Calculated properties

1. antiperovskite Ni3CdC, Al-on-Cd substitution, 1 in 8: GGA-PBEsol substitution energy E_sub -1.53 eV
2. WSSe [R3m], sheet, 3 layers: LDA calculated minimum direct energy gap 0.831 eV; vs experiment: WSSe (alloy, P63/mmc): optical gap = 1.77 eV (1 layer, micro-photoluminescence peak)
3. hexagonal PdSe [P63/mmc]: LDA density of states within about 0.2 eV of the Fermi energy 0.466 states/eV per atom
4. TaSiC2 [R3m], neutral H interstitial, 28-atom cell: LAK density of states within about 0.4 eV of the Fermi energy 0.275 states/eV per atom
5. ZnGeO3 ilmenite, Sb-on-Ge substitution, 1 in 8: MACE-MPA-0 (machine-learned potential) substitution energy E_sub 1.07 eV
6. TaWS4 [Cm]: LDA (remark: doubtful: it includes the strain energy of another functional's geometry) formation energy from the elements -1.13 eV per atom
7. orthorhombic AlP [Imm2], neutral P-on-Al antisite defect, under -1% of biaxial strain in the (110) plane, 32-atom cell: GGA-PBEsol average outward displacement of the defect's nearest neighbors 0.003 angstrom, largest atomic shift in the host crystal 0.062 angstrom
8. monoclinic ordered In0.2Ga0.8Sb [Cm], Zn-on-Ga substitution (site 3 of 4), 25% Zn: GGA-PBEsol cell length a 14.45 angstrom, b 4.321 angstrom, c-axis length 10.72 angstrom, avg. dopant–NN distance (4 neighbors) 2.609 angstrom, volumetric strain based on volume per atom -1.451 %
9. tetragonal ThAgPO [P4/nmm], (100) slab, 7.9 Å film: r²SCAN electron affinity (EA) 3.00 eV
10. orthorhombic CsCuO2 [Cmcm], Zn-on-Cu substitution, 25% Zn: GGA-PBEsol total magnetization of the cell 1 μB, highest spin moment of any atom 0.198 μB
11. trigonal MgAl2H8 [P-3m1], atomically thin sheet, 2 layers: PBEsol+D3(BJ) energy of cleavage 0.51 J/m^2
12. rhombohedral Ti4C3N [R-3m], neutral C-on-N antisite defect, 32-atom cell, from the pure elements: PET-MAD-S 1.6 (machine-learned potential) energy of formation 2.04 eV
13. zabuyelite (Li2CO3) [C2/c]: PBE+D3(BJ) calculated maximum bandgap in the neighbourhood of the Fermi energy 5.066 eV, calculated E_LUMO − E_HOMO 5.066 eV; vs experiment: optical gap = 7.5 eV (roughly, between 7.1 and 7.6 eV by the onset's assumed shape, at 295 K, by reflection electron energy loss spectroscopy)
14. orthorhombic ordered HfSn0.5Si0.5O4 [Pmm2]: SevenNet-l3i5 (machine-learned potential) highest Γ-point phonon frequency of the simulation cell 1024 cm-1
15. trigonal ordered Mg0.25Zn0.75S0.5Se0.5 [P3m1], (11-20) slab, 6.0 Å film: r2SCAN+D3(BJ)-ATM (remark: doubtful: it includes the strain energy of another functional's geometry) specific surface energy 0.56 J/m^2
16. hexagonal In2ScAlO6 [P-6m2], Cl-on-O substitution (next to 1 Al), 1 in 18: r²SCAN (remark: doubtful: it includes the strain energy of another functional's geometry) substitution energy E_sub 4.99 eV
17. trigonal Hf3Se5S [P31m], atomically thin sheet, 2 layers: PBE0@PBE calculated band gap E_g 2.14 eV
18. monoclinic ordered Bi2SeS1.5Te0.5 [Cm]: LDA m_e* 0.18 m_0
19. WMoGe2Si2 [Cmmm]: GGA-PBE (remark: without LO-TO splitting) maximum zone-center phonon frequency (no LO-TO splitting) 380 cm-1
20. NbWS4, atomically thin sheet: GGA-PBE density of states within about 0.4 eV of the Fermi energy 0.431 states/eV per atom
21. orthorhombic ZrSi2 [Cmcm], (001) slab, 5.5 Å film: GGA-PBE mean nearest-neighbour distance 2.544 angstrom, slab thickness between the outermost nuclei 3.858 angstrom, shortest interatomic contact 2.376 angstrom
22. rhombohedral Zr5Al2C3 [R-3m]: GGA-PBEsol density of states within about 0.4 eV of the Fermi energy 0.350 states/eV per atom
23. monoclinic MnRhP4 [P2/m], (110) slab, 7.3 Å film: GGA-PBE (remark: doubtful) density of states within about 0.2 eV of the Fermi energy 0.629 states/eV per atom
24. tetragonal YScN2 [P4/mmm], (110) slab, 11.8 Å film: HSE03 calculated band gap E_g 0.86 eV